Simulation summary

crystal  space group  functional  calculated band gap [eV]  experiment
CdZn4Se5  I-4  DD-r2SCANH with spin-orbit coupling  2.5  Cd0.2Zn0.8Se (alloy, zincblende, F-43m): band gap = 2.37 eV (film, 300 K, spectroscopic ellipsometry)